| Crystal | Symmetry | System | Functional | Result | experiment |
|---|---|---|---|---|---|
| ZrTi2N3 | Immm | +1% biaxial strain in the (010) plane | PBE | lattice constant a 3.123 angstrom; unit-cell edge length b 4.371 angstrom; length of lattice vector c 9.380 angstrom; density 5.938 g cm⁻³; nearest-neighbor distance averaged over all atoms 2.148 angstrom; minimum first-shell coordination distance d_min of Zr 2.186 angstrom | - |
| Sr2TiRuO6 | P4/mmm | at a pressure of 10 GPa | PBE | lattice constant a 3.866 angstrom; length of lattice vector c 7.804 angstrom; density 5.982 g cm⁻³; nearest-neighbor distance averaged over all atoms 2.087 angstrom; mean bond length between the Ti site and its 6 nearest neighbours 1.929 angstrom | - |
| shcherbinaite (V2O5) | - | - | PBEsol | lattice constant a 3.543 angstrom; unit-cell edge length b 11.59 angstrom; density 3.450 g cm⁻³; nearest-neighbor distance averaged over all atoms 1.696 angstrom | a = 3.562 Å (12 K, X-ray powder diffraction, on the paper's own axes), density = 3.357 g/cm³ (rhombic, 291 K) |
| W2SSe3 | P-6m2 | - | PBE+D3(BJ) | lattice constant a 3.247 angstrom; length of lattice vector c 25.26 angstrom; density 9.165 g cm⁻³; nearest-neighbor distance averaged over all atoms 2.495 angstrom; minimum first-shell coordination distance d_min of S 2.420 angstrom; distance from S to its farthest first-shell neighbor 2.420 angstrom | - |
| Na6GeS | P-6m2 | - | PBEsol | lattice constant a 5.087 angstrom; length of lattice vector c 8.995 angstrom; density 1.999 g cm⁻³; nearest-neighbor distance averaged over all atoms 2.927 angstrom; minimum first-shell coordination distance d_min of Na 2.873 angstrom; distance from Na to its farthest first-shell neighbor 3.356 angstrom | - |
| In4Ga2PAs5 | P3m1 | at a pressure of 3 GPa | PBEsol | lattice constant a 4.117 angstrom; length of lattice vector c 20.25 angstrom; density 5.610 g cm⁻³; nearest-neighbor distance averaged over all atoms 2.490 angstrom; minimum first-shell coordination distance d_min of Ga 2.330 angstrom; distance from Ga to its farthest first-shell neighbor 2.487 angstrom | - |
| γ-In2S3 | - | - | PBE+D3(BJ) | lattice constant a 3.808 angstrom; length of lattice vector c 8.955 angstrom; density 4.812 g cm⁻³; nearest-neighbor distance averaged over all atoms 2.581 angstrom | a = 3.8, c = 9.04 Å (γ, high-temperature modification), density = 4.75 g/cm³ (γ, layered, stabilised with As) |
| TiTaMoCo9 | P4mm | - | PBEsol | lattice constant a 3.551 angstrom; length of lattice vector c 10.64 angstrom; density 10.59 g cm⁻³; nearest-neighbor distance averaged over all atoms 2.483 angstrom | - |
| Sc3In2GaN6 | C2/m | - | LDA | lattice constant a 10.03 angstrom; unit-cell edge length b 4.462 angstrom; length of lattice vector c 6.324 angstrom; density 6.431 g cm⁻³; nearest-neighbor distance averaged over all atoms 2.183 angstrom; conventional unit-cell parameter β 109.0 deg | - |
| Fe2CoPtNi4 | Pmm2 | uniaxial strain ∥ [010]: +1.5% | PBEsol | lattice constant a 3.545 angstrom; unit-cell edge length b 3.660 angstrom; length of lattice vector c 6.983 angstrom; density 11.00 g cm⁻³; nearest-neighbor distance averaged over all atoms 2.458 angstrom; minimum first-shell coordination distance d_min of Pt 2.542 angstrom | - |
| AuCu2Sn3 | Cm | -1.5% (001) biaxial strain | r2SCAN | lattice constant a 12.50 angstrom; unit-cell edge length b 4.171 angstrom; length of lattice vector c 9.123 angstrom; density 9.496 g cm⁻³; nearest-neighbor distance averaged over all atoms 2.600 angstrom; minimum first-shell coordination distance d_min of Cu 2.484 angstrom | - |
| ScNbSn4 | I422 | +0.75% (110) biaxial strain | PBEsol | lattice constant a 7.022 angstrom; length of lattice vector c 5.633 angstrom; density 7.327 g cm⁻³; nearest-neighbor distance averaged over all atoms 2.923 angstrom; minimum first-shell coordination distance d_min of Sn 2.967 angstrom; distance from Sn to its farthest first-shell neighbor 3.733 angstrom | - |
| MgHgTe10 | C2/m | at a pressure of 1 GPa | PBEsol | lattice constant a 10.79 angstrom; unit-cell edge length b 7.889 angstrom; length of lattice vector c 8.877 angstrom; density 6.827 g cm⁻³; nearest-neighbor distance averaged over all atoms 2.824 angstrom; minimum first-shell coordination distance d_min of Mg 2.940 angstrom | - |
| In5Sc3N8 | Cmm2 | -1.5% biaxial strain in the (010) plane | PBEsol | lattice constant a 6.891 angstrom; unit-cell edge length b 7.099 angstrom; length of lattice vector c 9.656 angstrom; density 5.773 g cm⁻³; nearest-neighbor distance averaged over all atoms 2.109 angstrom; minimum first-shell coordination distance d_min of N 2.077 angstrom | - |
| In2AlP3 | P3m1 | - | PBEsol | lattice constant a 4.058 angstrom; length of lattice vector c 9.950 angstrom; density 4.090 g cm⁻³; nearest-neighbor distance averaged over all atoms 2.449 angstrom | - |
| WMoO6 | P4cc | -1.6% (001) biaxial strain | PBEsol | lattice constant a 5.116 angstrom; length of lattice vector c 8.032 angstrom; density 5.936 g cm⁻³; nearest-neighbor distance averaged over all atoms 1.807 angstrom; minimum first-shell coordination distance d_min of W 1.746 angstrom; distance from W to its farthest first-shell neighbor 1.891 angstrom | - |